Simulation summary

Q: What does PBEsol give for neutral Vac$_\text{O}$ (site 1 of 7) in orthorhombic lanthanum dititanate (#36) (44-atom supercell) (remark: doubtful)?
A: The total spin moment m$_s$ of the cell is 0.221 Bohr magnetons and the largest local magnetic moment (spin contribution) is 0.040 Bohr magnetons.

Q: What does SevenNet-l3i5+D3(BJ) (machine-learned potential) give for a sheet of HfSSe (C2/m) (1 layer)?
A: The cleavage energy is 0.40 J m⁻².

Experiment gives B6P (R-3m) a band gap of 3.3 eV (boron carbide type, 300 K, indirect, E perpendicular to c, optical absorption).
Task: estimate the PBE result for boron subphosphide (#166).
Answer: computed bandgap 2.48 eV

Task: estimate the PBEsol result for a film, in (0001) orientation, of silver (ca. 7 Å thick, outermost silver exchanged for nickel).
Answer: electron work function 4.48 eV

Task: estimate the r2SCAN+rVV10 result for neutral H$_\text{i}$ in YTi$_2$Ga$_4$ intermetallic (#139) (28 atoms per supercell, pure elements as reference) (remark: doubtful: it includes the strain energy of another functional's geometry).
Answer: formation energy -0.26 eV

Q: What does HSE06@PBE give for the (0001) surface of alpha-quartz GeO2 (P3221) (9.5 Å film)?
A: The VBM depth below vacuum is 9.61 eV.

Task: estimate the PBE result for a (100) slab of CsFe$_2$SiAs (#107) (slab thickness = 3.7 Å).
Answer: electronic DOS in a window of about ±0.2 eV centered on the Fermi energy 1.062 states/eV per atom, spin polarization around the Fermi energy -23.03 % and largest local magnetic moment (spin contribution) 2.459 Bohr magnetons

Q: What does PBEsol give for K2NiF4-type Ba$_2$ZrO$_4$?
A: The enthalpy of formation is -3.19 eV per atom.

Q: What does r2SCAN give for the (100) surface of TiAl2 (Cmmm) (7.9 Å film)?
A: The specific surface energy is 1.89 J m⁻².

Q: What does PBE give for neutral O$_\text{i}$ in Pt$_2$Al$_3$ intermetallic (#164) (-0.8% biaxial (0001) strain, 30-atom supercell, Al-rich conditions) (remark: doubtful: it includes the strain energy of another functional's geometry)?
A: The formation energy is -0.77 eV.

Measurements on GaP (F-43m) find a volume of 20.24 Å³/atom (diffraction).
Task: estimate the PBE+D3 result for gallium phosphide (#166).
Answer: V/N 21.0 Å3/atom

In the lab, GaAlO3 (alloy, R-3c) shows a band gap of 6.45 eV (film, XPS energy-loss onset).
Task: estimate the mBJ result for GaAlO3 (R32).
Answer: computed widest band gap in the vicinity of the Fermi level 5.649 eV and computed HOMO-LUMO energy gap ΔE$_{HL}$ 5.649 eV

Q: What does LDA give for neutral Vac$_\text{O}$ in magnesium iridium oxide MgIr$_2$O$_4$ (#227) (28 atoms per supercell, pure elements as reference) (remark: doubtful: it includes the strain energy of another functional's geometry)?
A: The formation energy is 3.39 eV.

Q: What does r2SCAN give for a (11$\bar{2}$0) slab of IrCu intermetallic (#166) (slab thickness = 6.7 Å)?
A: The specific surface energy is 2.46 J m⁻².

Q: What does WC give for a (10$\bar{1}$0) slab of 2H-silicon carbide (#186) (slab thickness 13.4 Å, H-passivated)?
A: The VBM depth below vacuum is 4.91 eV.

Task: estimate the PET-OMAD-S (machine-learned potential) result for Zn8SeS3Te4 (I-4m2).
Answer: transverse acoustic velocity v$_T$ in polycrystalline form 2.290 km/s and Θ$_D$ (elastic) 264.6 K

Task: estimate the PBEsol result for In$_2$AlBP$_4$ (#8).
Answer: bulk modulus K 82 GPa

Q: What does HSE06@PBE give for Au2O3 (Fdd2)?
A: The computed widest band gap in the vicinity of the Fermi level is 2.479 eV and the computed HOMO-LUMO energy gap ΔE$_{HL}$ is 2.479 eV.

Q: What does PBEsol give for neutral Ni$_\text{Co}$ in CoNiAl$_2$ intermetallic (#4) (32-atom supercell)?
A: The electronic DOS in a window of about ±0.4 eV centered on the Fermi energy is 0.667 states/eV per atom.

Measurements on bulk PtAl (cubic chiral B20 (FeSi type), P213) find a band gap of 0 eV (metallic, no gap).
Task: estimate the PBEsol result for a (110) slab of PtAl intermetallic (#123) (slab thickness = 9.0 Å).
Answer: computed bandgap 0.00 eV

Experimentally, TaVO5 (Pnma) has a volume of 16.19 Å³/atom (diffraction).
Task: estimate the PET-OMat-S+D3(BJ) (machine-learned potential) result for the tantalum vanadium oxide TaVO$_5$ (#11).
Answer: V/N 13.1 Å3/atom

Task: estimate the LDA result for a 2D slab of chromium iron bromide CrFeBr$_6$ (#146) (2-layer) (remark: not the ground state).
Answer: largest local magnetic moment (spin contribution) 3.723 Bohr magnetons

Q: What does PBEsol give for a (100) slab of rutile-type iridium oxide (slab thickness = 11.4 Å)?
A: The electron work function is 6.20 eV.

In the lab, bulk ZnS (4H, P63mc) shows a band gap of 3.85 eV.
Task: estimate the HSE06@PBE result for a (11$\bar{2}$0) slab of 4H-zinc sulfide (#186) (slab thickness = 3.8 Å).
Answer: computed minimum direct band gap 4.119 eV